compound	space group	system	functional	remark	result	expt.
lithium bismuthate	#167	at the lattice parameters of LiNbO3	LDA	-	mean nearest-neighbour distance 1.800 angstrom; average distance from the Bi site to its 6 nearest neighbors 2.032 angstrom	-
RhPt	#166	biaxial ε∥ = -3%, (10-10) plane	LDA (VWN)	-	density of states N(E) averaged over approximately EF ± 0.2 eV 1.534 states/eV per atom; Fermi velocity averaged over the Fermi surface 4.541 10⁵ m/s	-
Mg5Zn2O7	C2/m	+3% biaxial strain in the (100) plane	TPSS	-	calculated bandgap energy 2.6 eV	-
ordered InTe0.5Se0.5	-	2D sheet	r2SCAN	-	cell parameter a 4.189 angstrom; mean nearest-neighbour distance 2.750 angstrom; distance between the outermost atomic planes 5.428 angstrom	-
BaPbZr2O6	#25	-	PBEsol	doubtful	harmonic average of the effective mass of holes over crystal directions 1.675 m_e	-
ordered Ge0.7Si0.3	#160	(0001) in-plane biaxial strain of +3%, no out-of-plane cell relaxation	Tersoff (force field)	-	strain energy 24.08 meV atom⁻¹; mean in-plane stress σ∥ (positive = tensile) 5.504 GPa	-
K2InBO4	#216	-	r2SCAN+SOC	-	CBM effective mass 0.41 m_e	-
kesterite-type CZTS	-	-	PBE	-	cell parameter a 5.470 angstrom; lattice parameter c 10.94 angstrom; density ρ 4.460 g/cm³; mean nearest-neighbour distance 2.345 angstrom; shortest Zn nearest-neighbour distance 2.368 angstrom; largest Zn–ligand distance in the first coordination shell 2.368 angstrom	a = 5.434, c = 10.838 Å (single crystal, off-stoichiometric, Cu/(Zn+Sn)=0.99, Zn/Sn=0.90), density 4.6 g/cm³ (tetragonal)
YAl2	Fd-3m	+0.5% biaxial strain in the (001) plane	PET-MAD-S 1.6 (machine-learned potential)	-	strain energy 0.532 meV atom⁻¹; mean in-plane stress σ∥ (positive = tensile) 0.855 GPa	-
AgCuO	#67	uniaxial strain ∥ [001]: +1%	HSE06	doubtful: the step to a band edge, which was taken from another method's bands, may not hold here	calculated bandgap energy 1.6 eV	-
delafossite ScCuO2	R-3m	-	LAK	-	calculated lowest direct bandgap 2.581 eV	optical gap 3.88 eV (3-layer polytype, powder, UV-vis absorption spectra)
h-boron nitride	#194	-	GW (G₀W₀@PBE)	-	calculated lowest direct bandgap 5.192 eV	BN (hexagonal (h-BN), P63/mmc): smallest direct gap 6.45 eV (film, doped, 300 K, photocurrent excitation spectroscopy)
InGa2N3	#8	uniaxial strain ∥ [010]: -3%	PBEsol	-	largest In–ligand distance in the first coordination shell 2.156 angstrom; average lateral strain 0.783 %	-
zirconium ditelluride	#164	biaxial ε∥ = +3%, (0001) plane	LDA	-	volume per atom 30 Å^3/atom	-
GeSi7	P-43m	-1.5% biaxial strain in the (001) plane	Tersoff (force field)	-	volume per atom 20 Å^3/atom	-
NbMo3	#65	-	LDA	-	density of states N(E) averaged over approximately EF ± 0.2 eV 0.504 states/eV per atom; Fermi velocity averaged over the Fermi surface 7.272 10⁵ m/s	-
arsenic monosulfide	#225	-	PBE	-	volume per atom 19 Å^3/atom	AsS (P21/c): volume 25.11 Å³/atom (293 K, diffraction)
ordered GeS0.5Se0.5	#31	-	rev-vdW-DF2	-	harmonic average of the effective mass of holes over crystal directions 0.319 m_e	-
tetragonal bismuth oxybromide	-	uniaxial strain ∥ [100]: -0.75%	r2SCAN+D3(BJ)	-	lattice parameter c 8.194 angstrom; density ρ 8.066 g/cm³; mean nearest-neighbour distance 2.603 angstrom; shortest O nearest-neighbour distance 2.318 angstrom; largest O–ligand distance in the first coordination shell 2.329 angstrom; average lateral strain 0.321 %	unstrained BiOBr (P4/nmm): a = 3.929, c = 8.115 Å (powder XRD), density 8.08 g/cm³ (288 K)
HfSnO4	Cmmm	+2.4% uniaxial strain along [001]	PBEsol	without LO-TO splitting	ω_max(Γ) 755 cm⁻¹	-
RuRhAg2	#123	-	PET-OMat-S (machine-learned potential)	-	formation energy from the elements 0.7 eV/atom	-
Cu3TeS3Cl	R3m	-	PBEsol	-	CBM effective mass 0.58 m_e	-
α-cristobalite silica	#92	-	PBEsol	without LO-TO splitting	ω_max(Γ) 1184 cm⁻¹	highest zone-centre phonon 1196 cm⁻¹ (powder, infrared spectroscopy)
anti-Ruddlesden-Popper Ca4Sb2O	I4/mmm	+1.6% biaxial strain in the (001) plane	PBE+D3	-	CBM effective mass 0.23 m_e	-